Calculated properties

crystal	space group	case	theory	remark	result	experiment
S5Se3Sn4	Cm	-	PBE+D3(BJ)	-	length of lattice vector a 24.41 Å; unit cell dimension b 3.734 Å; unit-cell parameter c 6.461 Å; mass density 5.100 g/cm3; average nearest-neighbor distance ⟨dNN⟩ 2.624 Å; lattice parameter β (conventional cell) 105.3 deg	-
NaPb3	Pm-3m	-	SCAN	doubtful	density of states within about 0.2 eV of the Fermi energy 0.476 states/eV per atom; Fermi-surface average of vF 6.408 10⁵ m/s	-
mercury chromium sulfide	Fd-3m	-3% uniaxial strain parallel to [001]	PBE	-	net magnetization 0.86 μB per atom	unstrained HgCr2S4 (spinel, Fd-3m): saturation moment per atom = 0.78 μB (in a saturating field, metamagnetic, spiral order in zero field)
CdO4Zn3	Amm2	-	PBE	-	mass density 5.786 g/cm3; average nearest-neighbor distance ⟨dNN⟩ 2.021 Å; length of lattice vector a 3.337 Å; unit cell dimension b 6.728 Å; unit-cell parameter c 9.525 Å; O-site bond length averaged over the 4 nearest neighbours 2.058 Å	-
half-Heusler AuMgSn	-	-	PBE	-	E_f -0.45 eV atom⁻¹	-
CdN2Si	P-6m2	-	r2SCAN+rVV10	-	theoretical energy band gap 0.00 eV	-
K2TaNbO6	P4/mmm	-	WC	-	V/N 12.7 Å3/atom	-
BaO6SrZr2	P4/mmm	under biaxial strain of +1% in the (001) plane	PBEsol	doubtful	harmonic mean of the directional hole effective masses 1.262 mₑ	-
AlAs3Ga4P2	R3m	under biaxial strain of -0.75% in the (0001) plane	GFN1-xTB (tight binding)	-	V/N 22.7 Å3/atom	-
wurtzite gallium(III) arsenide	P6_3mc	biaxially strained by +2.4% in the (0001) plane, cell otherwise fixed	LDA	-	lowest optical-branch frequency at the BZ center (negative for an imaginary mode) 57.89 cm⁻¹	-
LaNbO6Pb2	Pmm2	-3% uniaxial strain parallel to [001]	PBEsol	-	strain-induced change in total energy 1.837 meV per atom; uniaxial tensile stress (negative in compression) -0.943 GPa	-
Al2CdPt	P-3m1	-	PET-OMAD-S (machine-learned potential)	-	E_f -0.41 eV atom⁻¹	-
GaInN4Sc2	P3m1	same cell size and shape as InGaAl2N4	r2SCAN	-	lowest optical-branch frequency at the BZ center (negative for an imaginary mode) 39.64 cm⁻¹	-
HfN4Nb2Ti	P2/m	-	PBE	-	V/N 10.7 Å3/atom	-
NiSnO2Cl2	-	sheet, +0.75% uniaxial strain along a shortest lattice vector	LDA	-	net magnetization 0.33 μB per atom	-
α-silicon nitride	-	-	PET-MAD-S 1.6 (machine-learned potential)	-	V/N 10.4 Å3/atom	volume = 10.49 Å³/atom (diffraction)
Cu2HfHgS4	I-42m	-	SevenNet-l3i5 (machine-learned potential)	-	elastic stiffness c44 20.88 GPa; VRH Poisson's ratio 0.390; polycrystalline P-wave velocity 3.637 km s⁻¹; S-wave velocity of the polycrystalline material 1.547 km s⁻¹; θD^el 186.5 K	-
2H-silicon	-	-1.2% uniaxial strain parallel to [1-100]	modified Tersoff (force field)	-	lowest optical-branch frequency at the BZ center (negative for an imaginary mode) 196.8 cm⁻¹	-
InAlPAs	Pmm2	on the lattice of InGaPAs	PBEsol	-	theoretical energy band gap 1.03 eV	-
HgS2Zn	R3m	same cell size and shape as CdZnS2	PBEsol	-	bulk elastic modulus 71 GPa	-
Ag3AsSe3	R3c	at 6 GPa	TPSS	-	theoretical energy band gap 0.26 eV	-
InN3ScY	P3m1	shear strain of +1.5% between the [11-20] and [1-100] directions	r2SCAN	doubtful	me* 0.48 mₑ	-
Ge2NbO8Y	I-4	-	HSE06@PBE	-	theoretical Eg (direct) 5.036 eV	-
InNaO	P4/mmm	under biaxial strain of +0.75% in the (110) plane	WC	-	density of states within about 0.2 eV of the Fermi energy 0.219 states/eV per atom	-
ClISr	F-43m	-	PBEsol	-	length of lattice vector a 7.474 Å; mass density 3.977 g/cm3; average nearest-neighbor distance ⟨dNN⟩ 3.236 Å	ClISr (phase not stated): density = 4.1 g/cm³ (Eu2+-doped)
Si4TaTi	Amm2	-	PBEsol	-	length of lattice vector a 3.575 Å; unit cell dimension b 3.529 Å; unit-cell parameter c 13.56 Å; mass density 6.622 g/cm3; average nearest-neighbor distance ⟨dNN⟩ 2.503 Å; shortest center-to-vertex distance in the Ta coordination polyhedron 2.609 Å	-
AsGa2P2Sb	Imm2	under biaxial strain of -3% in the (100) plane	PBE	-	density of states within about 0.2 eV of the Fermi energy 0.180 states/eV per atom; strain-induced change in total energy 17.57 meV per atom; mean biaxial stress (tension positive) -4.005 GPa	-
AlB3Sb4	P-43m	shear strain of +4.5% between the [001] and [110] directions	PBEsol	doubtful: it includes the strain energy of another functional's geometry	strain-induced change in total energy 8.175 meV per atom	-
CrO6Sr2Ti	P4/mmm	-	MACE-MPA-0 (machine-learned potential)	-	bulk elastic modulus 158 GPa	-
Ni3AuGe6	R-3m	-	PBE	-	E_f -0.17 eV atom⁻¹	-
CrTiN2	P4/mmm	+1.2% uniaxial strain along [001]	r2SCAN	-	net magnetization 0.64 μB per atom	-
AgAuNi2	P2/m	-	AM05	-	density of states within about 0.2 eV of the Fermi energy 1.109 states/eV per atom; Fermi-surface average of vF 2.695 10⁵ m/s; spin polarization near EF -59.61 %; maximum site-projected spin moment 0.383 μ_B	-